DFT results

| formula | symmetry | method | volume [Å³/atom] | measured |
|---|---|---|---|---|
| Rb$_2$RuAs$_2$ | Ibam, #72 | DFT (r2SCAN) | 31.9 | - |
| KPrCdZnS4 | P3m1 | DFT (r2SCAN) | 25.4 | - |
| Ba3LaV2Mo2O12 | Pn-3m | DFT (r2SCAN) | 12.8 | - |
| Ta$_3$NbMo$_2$C$_2$N$_4$ | Amm2, #38 | DFT (r2SCAN) | 10.7 | - |
| Dy3BiO3 | P-1 | DFT (r2SCAN) | 20.8 | - |
| Se$_5$S | C2/c, #15 | r2SCAN+rVV10 | 27.7 | - |
| SrPb3 | R-3m | DFT (r2SCAN) | 37.2 | SrPb3 (P4/mmm): volume = 30.84 Å³/atom (diffraction) |
| Zn$_2$Sc$_2$O$_5$ | R3m, #160 | DFT (r2SCAN) | 12.2 | - |
| Si$_5$C$_2$N$_4$ | P6$_3$cm, #185 | hybrid DFT (HSE06) | 10.7 | - |
| ScHSe | P-6m2 | DFT (r2SCAN) | 13.9 | - |
| Mg$_2$SeS | Pna2$_1$, #33 | DFT (r2SCAN) | 24.4 | - |
| anatase (titanium(IV) oxide) | - | r2SCAN+U | 11.5 | volume = 11.17 Å³/atom (diffraction) |
| Ir4Si3 | R-3m | DFT (r2SCAN) | 13.9 | - |
| ScCd$_2$ | P6$_2$22, #180 | DFT (r2SCAN) | 22.0 | - |
| ScHf$_7$Os$_8$ | P4/mmm, #123 | DFT (r2SCAN) | 17.0 | - |
| Ba$_2$TiNbO$_6$ | Fm$\bar{3}$m, #225 | r2SCAN+rVV10 | 13.2 | - |
| ZrNbCN | P4/mmm, #123 | DFT (r2SCAN) | 11.7 | - |
| MgCoGe | P4/nmm, #129 | DFT-PBEsol | 15.1 | - |
| TbReCo | P3m1, #156 | DFT (r2SCAN) | 17.1 | - |
| Ba3GaAl5Si2O16 | P1 | DFT (r2SCAN) | 15.2 | - |
| PbBrF | Pnma | DFT (r2SCAN) | 23.7 | PbBrF (P4/nmm): volume = 22.10 Å³/atom (diffraction) |
| NaSrLaZn$_3$O$_6$ | P2$_1$2$_1$2$_1$, #19 | DFT (r2SCAN) | 13.2 | - |
| GeN$_2$S$_2$O$_8$F$_6$ | P2$_1$/c, #14 | rev-vdW-DF2 | 13.2 | - |
| HfTa$_2$Te$_2$ | I4mm, #107 | r2SCAN+rVV10 | 23.0 | - |